Simulation summary

At the r2SCAN+rVV10 level, Bi2Rh2Nb3 (space group I4/mmm, #139) shows a volume of 20.6 Å^3/atom.

According to r²SCAN, the (101) surface of WMnB (space group Pnma) has a workfunction of 4.49 eV.

As measured, HfPbO3 (perovskite, Pbam) has a band gap of 3.4 eV (optical measurement). According to r²SCAN, HfPbO3 (space group Pna2_1, #33) has a calculated energy gap of 3.30 eV.

At the r2SCAN+rVV10 level, the (101) surface of Li2BaI4 (space group P4/nbm) shows a surface energy σ of 0.26 J/m^2.

According to r²SCAN, RhLa2Si2 (space group C2/m, #12) has a formation energy per atom of -0.90 eV per atom.

According to r2SCAN, CuAlO2 doped to 10^20.53 cm⁻³ with magnesium, grown at 410 °C in 10^−1 bar of hydrogen with anion and copper shares of 0.62 and 1 respectively, and subsequently annealed at 410 °C (remark: hydrogen from H2 or its compound with the anion, whichever gives it the lower chemical potential) has a chemical-potential supersaturation of -0.402 eV.

According to r²SCAN, YLaF6 (space group P-6, #174) has a calculated lowest direct bandgap of 7.42 eV.

According to DD-r2SCANH with spin-orbit coupling, Be3SrO4 (space group P-62c, #190) has a calculated energy gap of 7.40 eV.

According to r²SCAN, a GaZr2(110) slab (space group I4/mcm, #140) has a surface energy σ of 2.00 J/m^2.

According to r²SCAN, ZrCuKS3 (space group Cmcm, #63) has a mean specific surface energy of the Wulff polyhedron of 0.45 J/m^2, a surface area fraction of the dominant form on the equilibrium crystal shape of 47 %, a flatness of the Wulff polyhedron of 1.2, an elongation of the Wulff shape of 1.12, a Wadell sphericity of the Wulff polyhedron of 0.89 and a 5 nm particle formation energy of -1.411 eV per atom.

At the PBEsol level, ZrO2: monoclinic ZrO2 with 1 N, 1 Ti and 1 H added, and 1 Zr removed, in charge state −2, structure 836cb4 shows a ΔE vs. initial structure of -2.39 eV.

At the r²SCAN level, CeOs4P3 (space group P4/mmm) shows a ρ_calc of 13.24 g/cm^3, a formation energy ΔE_cp relative to the most competing phases of 146 meV per atom, a cohesive energy (E_coh) of 6.35 eV per atom and an electronic density of states at the Fermi level N(E_F) of 0.37 per eV per atom.

At the HSE06+D3 level, PbGe3O6 (space group P-3) shows a volume of 14.0 Å^3/atom.

At the r2SCAN+rVV10 level, TlBiO2 (space group C2/c) shows a formation energy per atom of -1.08 eV per atom.

According to r2SCAN+rVV10, SnZrTe (space group P4/nmm, #129) has a volume of 24.2 Å^3/atom.

At the r2SCAN+rVV10 level, Na2CoIrS4 (space group P-3m1) shows a formation energy per atom of -0.83 eV per atom.